Within PBE+D3(BJ), ordered In0.75Ga0.25S (#156) is found to have a density of 4.510 g/cm³, an average distance from each atom to its closest neighbor of 2.488 Å, a unit-cell edge length a of 3.798 Å, a c-axis length of 15.99 Å and a mean S-site bond distance (CN = 3) of 2.488 Å.
MnZn6O8 (#225) was studied in DFT-PBE, where its density equals 5.974 g/cm³, its average distance from each atom to its closest neighbor equals 2.049 Å, its unit-cell edge length a equals 8.616 Å and its mean Zn-site bond distance (CN = 6) equals 2.162 Å.
NaK3Se2O6 (#147) was studied in DFT (r2SCAN), where its density equals 3.190 g/cm³, its average distance from each atom to its closest neighbor equals 2.035 Å, its unit-cell edge length a equals 5.958 Å, its c-axis length equals 6.675 Å and its mean Se-site bond distance (CN = 3) equals 1.704 Å.
Within DFT-PBE, SnGeSe2 (R3m) is found to have a density of 5.626 g/cm³, an average distance from each atom to its closest neighbor of 2.802 Å, a unit-cell edge length a of 4.122 Å, a c-axis length of 21.01 Å and an avg. 1NN shell distance (Se site) of 2.884 Å.
Within r2SCAN+D3(BJ), LiCH3Se3 (#33) is found to have a density of 2.598 g/cm³, an average distance from each atom to its closest neighbor of 1.597 Å, a unit-cell edge length a of 12.46 Å, a b of 8.389 Å, a c-axis length of 6.331 Å and an avg. 1NN shell distance (Se site) of 1.646 Å.
Within DFT-PBEsol, Cr2MnSe4 (#12) is found to have a density of 6.059 g/cm³, an average distance from each atom to its closest neighbor of 2.496 Å, a unit-cell edge length a of 13.02 Å, a b of 3.622 Å, a c-axis length of 6.298 Å and a ∠(a, c) of the conventional cell of 118.8 degrees.
A15 Mo3Pt (Pm-3n) was studied in DFT-PBE, where its density equals 12.75 g/cm³, its average distance from each atom to its closest neighbor equals 2.579 Å, its unit-cell edge length a equals 5.010 Å and its mean Mo-site bond distance (CN = 14) equals 2.911 Å. In the lab, it shows a = 4.989 Å (A15).
CsCl-type LiAu was studied in DFT-PBEsol, where its density equals 11.52 g/cm³ and its unit-cell edge length a equals 3.086 Å.
ordered Si0.5Ge0.5 (#38) was studied in DFT-PBE, where its density equals 3.804 g/cm³, its average distance from each atom to its closest neighbor equals 2.414 Å, its unit-cell edge length a equals 3.962 Å, its b equals 7.923 Å, its c-axis length equals 11.20 Å and its mean Ge-site bond distance (CN = 4) equals 2.439 Å.
zinc-blende AlP (#216) ((001) plane strained biaxially by +1.6%) was studied in DFT-PBE, where its density equals 2.264 g/cm³, its average distance from each atom to its closest neighbor equals 2.400 Å, its d_min(Al–first shell) equals 2.400 Å, its maximum distance from Al to its first-shell neighbors equals 2.400 Å and its strain perpendicular to the (001) plane equals -1.592 %. As measured, unstrained AlP (F-43m) has a density of 2.42 g/cm³.
Ni3Co3WTi (#25) was studied in DFT-PBE, where its density equals 10.39 g/cm³, its average distance from each atom to its closest neighbor equals 2.517 Å, its unit-cell edge length a equals 3.533 Å, its b equals 3.607 Å, its c-axis length equals 7.333 Å and its mean Co-site bond distance (CN = 12) equals 2.545 Å.
AgRbO (#139) (I-4m2 starting geometry) was studied in DFT (r2SCAN), where its density equals 4.748 g/cm³, its average distance from each atom to its closest neighbor equals 2.310 Å, its unit-cell edge length a equals 10.05 Å, its c-axis length equals 5.802 Å and its minimum distance from Ag to any other atom equals 2.052 Å. As measured, it has a = 10.025, c = 5.67 Å (diffraction).
Within DFT-PBEsol, NiPtCu6 (#123) is found to have a density of 11.20 g/cm³, an average distance from each atom to its closest neighbor of 2.512 Å, a unit-cell edge length a of 3.625 Å, a c-axis length of 7.162 Å and an avg. 1NN shell distance (Cu site) of 2.628 Å.
FeN (Fm-3m) was studied in DFT-PBE (remark: not the ground state; doubtful), where its density equals 7.029 g/cm³, its average distance from each atom to its closest neighbor equals 2.021 Å, its unit-cell edge length a equals 4.042 Å and its mean Fe-site bond distance (CN = 6) equals 2.021 Å.
Within DFT-PBEsol, PbZrSr2O6 (#38) is found to have a density of 6.436 g/cm³, an average distance from each atom to its closest neighbor of 2.163 Å, a unit-cell edge length a of 8.329 Å, a b of 5.910 Å, a c-axis length of 5.972 Å and a mean Pb-site bond distance (CN = 4) of 2.107 Å.
Within DFT-PBE, Mn2SSe (P21/m) is found to have a density of 5.037 g/cm³, an average distance from each atom to its closest neighbor of 2.595 Å, a unit-cell edge length a of 6.420 Å, a b of 3.725 Å, a c-axis length of 6.468 Å and a ∠(a, c) of the conventional cell of 109.7 degrees.
TaMo2TiS8 (#156) was studied in PBE+D3(BJ), where its density equals 5.236 g/cm³, its average distance from each atom to its closest neighbor equals 2.422 Å, its unit-cell edge length a equals 3.224 Å, its c-axis length equals 23.86 Å and its mean Ta-site bond distance (CN = 6) equals 2.451 Å.
Within rVV10, WPbS2Se2 (#8) is found to have a density of 6.658 g/cm³, an average distance from each atom to its closest neighbor of 2.521 Å, a unit-cell edge length a of 13.32 Å, a b of 3.541 Å, a c-axis length of 7.332 Å and a ∠(a, c) of the conventional cell of 117.9 degrees.
α-VSr2O4 was studied in DFT (r2SCAN), where its density equals 5.243 g/cm³, its average distance from each atom to its closest neighbor equals 2.100 Å, its unit-cell edge length a equals 3.801 Å, its c-axis length equals 12.72 Å and its mean V-site bond distance (CN = 6) equals 1.935 Å. In experiments on VSr2O4 (I4/mmm), a = 3.837, c = 12.543 Å (powder, 280 K, high-resolution synchrotron XRD).
Within DFT-PBE, B2 MnAu (Pm-3m) is found to have a density of 12.79 g/cm³, an average distance from each atom to its closest neighbor of 2.769 Å, a unit-cell edge length a of 3.198 Å and a mean Au-site bond distance (CN = 8) of 2.769 Å. Experiment gives it a = 3.255 Å (β, CsCl type).
Within DFT-PBEsol, Zn2AuFe3 (#164) is found to have a density of 10.55 g/cm³, an average distance from each atom to its closest neighbor of 2.478 Å, a unit-cell edge length a of 4.110 Å, a c-axis length of 5.326 Å and a mean Fe-site bond distance (CN = 14) of 2.708 Å.
VWNbSi6 (#107) was studied in DFT-PBE, where its density equals 6.649 g/cm³, its average distance from each atom to its closest neighbor equals 2.588 Å, its unit-cell edge length a equals 3.217 Å, its c-axis length equals 23.95 Å and its mean V-site bond distance (CN = 10) equals 2.592 Å.
Sn3CdSe4 (#99) was studied in rev-vdW-DF2, where its density equals 6.042 g/cm³, its average distance from each atom to its closest neighbor equals 2.795 Å, its unit-cell edge length a equals 7.382 Å, its c-axis length equals 3.956 Å and its mean Se-site bond distance (CN = 4) equals 2.876 Å.
Within DFT (r2SCAN), Al3P2As (#44) is found to have a density of 2.838 g/cm³, an average distance from each atom to its closest neighbor of 2.382 Å, a unit-cell edge length a of 3.917 Å, a b of 11.75 Å, a c-axis length of 5.538 Å and a mean Al-site bond distance (CN = 4) of 2.399 Å.
ZnRu3N (#221) was studied in DFT-PBE, where its density equals 9.895 g/cm³, its average distance from each atom to its closest neighbor equals 2.168 Å, its unit-cell edge length a equals 4.004 Å and its mean Ru-site bond distance (CN = 2) equals 2.002 Å.
Within DFT-PBE, Cd3P2 (#206) is found to have a density of 5.478 g/cm³, an average distance from each atom to its closest neighbor of 2.575 Å, a unit-cell edge length a of 12.46 Å and a mean Cd-site bond distance (CN = 4) of 2.702 Å. Measurements on Cd3P2 (P42/nmc) find a density of 5.6 g/cm³ (300 K, X-ray).
Within DFT-PBEsol, AlB2-type NbB2 is found to have a density of 6.972 g/cm³, an average distance from each atom to its closest neighbor of 2.001 Å, a unit-cell edge length a of 3.096 Å, a c-axis length of 3.286 Å and a mean Nb-site bond distance (CN = 12) of 2.428 Å. Experimentally, it has a density of 6.97 g/cm³ (hexagonal) and a = 3.089, c = 3.303 Å (AlB2 type (C32), ideal composition, X-ray diffraction).
Within DFT (r2SCAN), GeTiO4 (#150) is found to have a density of 2.632 g/cm³, an average distance from each atom to its closest neighbor of 1.768 Å, a unit-cell edge length a of 5.297 Å, a c-axis length of 9.582 Å and a mean Ti-site bond distance (CN = 4) of 1.807 Å.
TaS2 (#58) was studied in DFT-PBEsol, where its density equals 7.138 g/cm³, its average distance from each atom to its closest neighbor equals 2.416 Å, its unit-cell edge length a equals 5.589 Å, its b equals 6.184 Å, its c-axis length equals 3.299 Å and its mean Ta-site bond distance (CN = 6) equals 2.433 Å. When TaS2 (phase not stated) is measured, the density is 6.86 g/cm³.
AgCu2Sb (P3m1) was studied in DFT-PBE, where its density equals 8.362 g/cm³, its average distance from each atom to its closest neighbor equals 2.630 Å, its unit-cell edge length a equals 4.349 Å, its c-axis length equals 12.97 Å and its mean Sb-site bond distance (CN = 14) equals 3.162 Å.
ω-Nb was studied in DFT (r2SCAN), where its density equals 8.414 g/cm³, its average distance from each atom to its closest neighbor equals 2.659 Å, its unit-cell edge length a equals 4.887 Å, its c-axis length equals 2.659 Å and its avg. 1NN shell distance (Nb site) equals 2.993 Å. When Nb (bcc, Im-3m) is measured, the density is 8.58 g/cm³ (293 K, X-ray diffraction).
PbCdTe2 (#156) was studied in DFT (r2SCAN), where its density equals 5.839 g/cm³, its average distance from each atom to its closest neighbor equals 2.911 Å, its unit-cell edge length a equals 4.631 Å, its c-axis length equals 8.800 Å and its mean Pb-site bond distance (CN = 4) equals 3.171 Å.